With PET-OMAD-S (machine-learned potential), we obtain for antifluorite dilithium selenide (Fm-3m) a κ_l,avg (300 K) of 8.996 W/m-K and a mean κ_lat of the monoisotopic crystal at T = 300 K of 9.700 W/m-K. With PET-OMat-S (machine-learned potential), we obtain for calcite (calcium carbonate) a κ_l,avg (300 K) of 4.319 W/m-K, a phonon thermal conductivity κ_ph in the plane normal to c at 300 K of 4.330 W/m-K, a lattice thermal conductivity κ_L along c at 300 K of 4.298 W/m-K and a mean κ_lat of the monoisotopic crystal at T = 300 K of 4.345 W/m-K. Experimentally, it has a thermal conductivity of 3.4 W/(m K) (calcite, 295 K), a thermal conductivity of 4.5 W/(m K) (calcite, in the basal plane, 300 K) and a thermal conductivity of 0.055 W/(cm K) (single crystal, along c, at 273 or 293 K). With PET-MAD-S 1.6+D3(BJ) (machine-learned potential), we obtain for cadmium dichloride (CdCl2) (R-3m) a κ_l,avg (300 K) of 2.641 W/m-K, a phonon thermal conductivity κ_ph in the plane normal to c at 300 K of 3.424 W/m-K, a lattice thermal conductivity κ_L along c at 300 K of 1.074 W/m-K and a mean κ_lat of the monoisotopic crystal at T = 300 K of 2.662 W/m-K. Calculations on zinc-blende indium monophosphide (external pressure of 2 GPa) with PET-MAD-S 1.6 (machine-learned potential) yield a κ_l,avg (300 K) of 67.78 W/m-K and a mean κ_lat of the monoisotopic crystal at T = 300 K of 68.51 W/m-K. In the lab, InP (cubic, F-43m) at ambient pressure shows a thermal conductivity of 68 W/(m K) (300 K). With PET-OMAD-S (machine-learned potential), we obtain for wurtzite aluminium nitride (P63mc) (external pressure of 3 GPa) a κ_l,avg (300 K) of 328.1 W/m-K, a phonon thermal conductivity κ_ph in the plane normal to c at 300 K of 341.5 W/m-K, a lattice thermal conductivity κ_L along c at 300 K of 301.3 W/m-K and a mean κ_lat of the monoisotopic crystal at T = 300 K of 328.5 W/m-K. Experiment gives AlN (2H, P63mc) at ambient pressure a thermal conductivity of 2.85 W/(cm K). Experiment gives AlN (P63mc) at ambient pressure a thermal conductivity of 316 W/(m K) (single crystal, 295 K) and a thermal conductivity of 170 W/(m K) (manufacturer's data). With PET-OMAD-S (machine-learned potential), we obtain for GaBPSb (P3m1) (external pressure of 1.5 GPa) a κ_l,avg (300 K) of 51.91 W/m-K, a phonon thermal conductivity κ_ph in the plane normal to c at 300 K of 58.21 W/m-K, a lattice thermal conductivity κ_L along c at 300 K of 39.30 W/m-K and a mean κ_lat of the monoisotopic crystal at T = 300 K of 54.25 W/m-K. With PET-OMat-S (machine-learned potential), we obtain for 2H delafossite copper(I) gallium oxide a κ_l,avg (300 K) of 17.23 W/m-K, a phonon thermal conductivity κ_ph in the plane normal to c at 300 K of 14.92 W/m-K, a lattice thermal conductivity κ_L along c at 300 K of 21.84 W/m-K and a mean κ_lat of the monoisotopic crystal at T = 300 K of 17.45 W/m-K. Calculations on w-boron nitride (P63mc) (external pressure of 6 GPa) with PET-MAD-S 1.6 (machine-learned potential) yield a κ_l,avg (300 K) of 740.1 W/m-K, a phonon thermal conductivity κ_ph in the plane normal to c at 300 K of 750.2 W/m-K, a lattice thermal conductivity κ_L along c at 300 K of 720.0 W/m-K and a mean κ_lat of the monoisotopic crystal at T = 300 K of 1310 W/m-K. Measurements on BN (h-BN, P63/mmc) at ambient pressure find a thermal conductivity of 602 W/(m K) (in the basal plane, 298 K, trilayer, uncertainty 247). Measurements on BN (hexagonal (α-BN), P63/mmc) at ambient pressure find a thermal conductivity of 2.9 W/(m K) (along c). Measurements on BN (phase not stated) at ambient pressure find a thermal conductivity of 60 W/(m K) (ceramic, 298 to 373 K). Calculations on 3C-carborundum (F-43m) (+1% isotropic strain within the (001) plane) with PET-MAD-S 1.6 (machine-learned potential) yield a κ_l,avg (300 K) of 446.5 W/m-K, a phonon thermal conductivity κ_ph in the plane normal to c at 300 K of 452.2 W/m-K, a lattice thermal conductivity κ_L along c at 300 K of 435.1 W/m-K and a mean κ_lat of the monoisotopic crystal at T = 300 K of 503.8 W/m-K. In the lab, unstrained SiC (3C, F-43m) shows a thermal conductivity of 5 W/(cm K), or 500 W/(m K) (298 K). In the lab, unstrained SiC (β (3C), F-43m) shows a thermal conductivity of 490 W/(m K) (single crystal, 300 K). In the lab, unstrained SiC (β, F-43m) shows a thermal conductivity of 4.9 W/(cm K). Calculations on Ga3BAs4 (P-43m) with PET-OMat-S (machine-learned potential) yield a κ_l,avg (300 K) of 25.75 W/m-K and a mean κ_lat of the monoisotopic crystal at T = 300 K of 26.37 W/m-K. With PET-OMat-S (machine-learned potential), we obtain for matlockite-type CaFCl a κ_l,avg (300 K) of 2.470 W/m-K, a phonon thermal conductivity κ_ph in the plane normal to c at 300 K of 3.022 W/m-K, a lattice thermal conductivity κ_L along c at 300 K of 1.364 W/m-K and a mean κ_lat of the monoisotopic crystal at T = 300 K of 2.485 W/m-K. With PET-OMAD-S (machine-learned potential), we obtain for cubic diamond (carbon) a κ_l,avg (300 K) of 1988 W/m-K and a mean κ_lat of the monoisotopic crystal at T = 300 K of 2653 W/m-K. Experimentally, C (Fd-3m) has a thermal conductivity of 2000 W/(m K) (diamond, 293 K). With PET-OMat-S (machine-learned potential), we obtain for cubic perovskite CsCaF3 (Pm-3m) (at 6 GPa) a κ_l,avg (300 K) of 3.086 W/m-K and a mean κ_lat of the monoisotopic crystal at T = 300 K of 3.099 W/m-K. With PET-OMat-S (machine-learned potential), we obtain for fluorite calcium difluoride (+3% isotropic strain within the (001) plane) a κ_l,avg (300 K) of 3.656 W/m-K, a phonon thermal conductivity κ_ph in the plane normal to c at 300 K of 3.584 W/m-K, a lattice thermal conductivity κ_L along c at 300 K of 3.799 W/m-K and a mean κ_lat of the monoisotopic crystal at T = 300 K of 3.661 W/m-K. When unstrained CaF2 (Fm-3m) is measured, the thermal conductivity is 9.71 W/(m K) (298 K) and the thermal conductivity is 9.7 W/(m K). When unstrained CaF2 (cubic, Fm-3m) is measured, the thermal conductivity is 9.71 W/(m K) (single crystal, 309 K). Calculations on alpha-lithium metaaluminate (external pressure of 1.5 GPa) with PET-MAD-S 1.6 (machine-learned potential) yield a κ_l,avg (300 K) of 27.04 W/m-K, a phonon thermal conductivity κ_ph in the plane normal to c at 300 K of 34.58 W/m-K, a lattice thermal conductivity κ_L along c at 300 K of 11.96 W/m-K and a mean κ_lat of the monoisotopic crystal at T = 300 K of 28.42 W/m-K. Experiment gives LiAlO2 (P41212) at ambient pressure a thermal conductivity of 13.5 W/(m K) (300 K, experimental value quoted from Ortiz et al.). Calculations on InAlP2 (P3m1) with PET-OMAD-S (machine-learned potential) yield a κ_l,avg (300 K) of 32.85 W/m-K, a phonon thermal conductivity κ_ph in the plane normal to c at 300 K of 37.16 W/m-K, a lattice thermal conductivity κ_L along c at 300 K of 24.24 W/m-K and a mean κ_lat of the monoisotopic crystal at T = 300 K of 32.95 W/m-K.